Simulation summary

crystal  symmetry  system  expt.  theory  remark  result
Fr2KAlCl6  Fm-3m  (110) surface, 11.2 Å film  -  N12-SX  -  theoretical E$_{gap}$ 5.16 eV
ilmenite-type CoTiO$_{3}$  -  (0001) face, 9.2 Å thick layer  -  DFT-r2SCAN  -  net spin moment 0.60 μ_B/atom
Sc$_{2}$NO  C2/c  (110) face, 9.5 Å thick layer  -  r2SCAN+rVV10  -  E$_{vac}$ − E$_{F}$ 3.42 eV
ordered Cd$_{0.2}$Hg$_{0.6}$Zn$_{0.2}$Se  Imm2  neutral $\mathrm{V_{Hg}}$ center (site 1 of 3), 30-atom supercell, referenced to the pure elements  -  PET-MAD-S 1.6 (machine-learned potential)  -  E$_{f}$ 2.06 eV
PtPdSi$_{2}$  Pmc2$_{1}$  -  -  PET-MAD-S 1.6 (machine-learned potential)  without LO-TO splitting  highest optical phonon frequency at Γ 389 cm⁻¹
ordered In$_{0.75}$Al$_{0.25}$P$_{0.5}$Sb$_{0.5}$  Amm2  neutral $\mathrm{P_{Sb}}$ center (next to 4 In), 32-atom supercell, referenced to the pure elements  -  AM05  doubtful: it includes the strain energy of another functional's geometry  E$_{f}$ -0.54 eV
BaSc$_{2}$Ni$_{9}$  R-3m  $\mathrm{Lu_{Sc}}$ center, 25% Lu-doped  -  DFT-PBEsol  doubtful  net μ$_{spin}$ per cell 1.276 Bohr magnetons
NbMoSi  P31m  $\mathrm{Sb_{Si}}$ center (9-fold site), site fraction 1/9  -  r2SCAN+SOC  -  mean density of states in a window of roughly ±0.4 eV centred on E$_{F}$ 0.372 states/eV per atom
NiAs-type SnCu  -  -  -  r2SCAN-L  -  theoretical E$_{gap}$ 0.00 eV
MgZnGa  P-6m2  (11-20) face, 8.7 Å thick layer  -  DFT-r2SCAN  -  mean nearest-neighbor separation 2.668 Å; slab thickness d between the centres of the outermost atoms 6.888 Å; minimum atomic pair distance r$_{min}$ 2.527 Å
CdS  R3m  (11-20) surface, 4.1 Å film  CdS (P63mc): ionisation energy 7.26 eV (photoemission)  HSE12s  -  valence band maximum below the vacuum level 6.78 eV
CsTaSBr$_{4}$  C2  (100) face, 5.6 Å thick layer  -  SCAN+rVV10  doubtful: it includes the strain energy of another functional's geometry  specific surface energy 0.11 J/m²
NaBeP  P-6m2  (11-20) face, 9.1 Å thick layer  -  DFT-HSE06  -  specific surface energy 0.97 J/m²
Mg$_{3}$Cd$_{2}$ZnSe$_{6}$  P3m1  neutral $\mathrm{V_{Cd}}$ center (site 1 of 2), 48-atom supercell, referenced to the pure elements  -  r2SCAN+D3(BJ)-ATM  doubtful: it includes the strain energy of another functional's geometry  E$_{f}$ 3.89 eV
ordered Mg$_{0.25}$Zn$_{0.75}$Se  P-43m  $\mathrm{Te_{Se}}$ center, site fraction 1/16  -  DFT (LDA)  doubtful: it includes the strain energy of another functional's geometry  substitutional energy 0.74 eV
RuRh$_{2}$Pt  P4mm  (110) face, 7.6 Å thick layer  -  DFT-r2SCAN  -  specific surface energy 2.65 J/m²